In the lab, bulk Zr0.5Ti0.5O2 (alloy, Pbcn) shows a band gap of 3.65 eV (diffuse reflectance at room temperature). At the HSEsol level, the (100) facet of ordered Zr0.5Ti0.5O2 (I-4m2, #119) (7.8 Å thin film) shows a calculated band gap of 4.44 eV.

At the DFT (PBEsol) level, a nanosheet of ordered As2Se2.5S0.5 (remark: doubtful: it includes the strain energy of another functional's geometry) shows an energy of formation of -0.03 eV per atom.

According to r2SCAN meta-GGA, GeHf3Sn2N8 (Pm) has a mean electron mass of 0.34 electron masses.

According to LAK, TiTaWN3 (P3m1, #156) has a density of states within about 0.4 eV of the Fermi level of 0.239 states/eV per atom.

According to MS2, the (10-10) facet of wurtzite AlP (P63mc, #186) (13.4 Å thin film) (remark: doubtful: it includes the strain energy of another functional's geometry) has a surface energy of 0.94 J/m².

At the DFT-LDA level, a sheet of Ge2WCrTe6 (R3) (2 layers) (remark: doubtful) shows a work function of 4.80 eV.

According to DFT (PBE), a nanosheet of Sn2PtSSe5 (Cm, #8) (2 monolayers) has a calculated smallest direct gap of 1.331 eV.

At the DFT (PBEsol) level, CaGaGeH (P3m1, #156) shows a calculated band gap of 0.30 eV.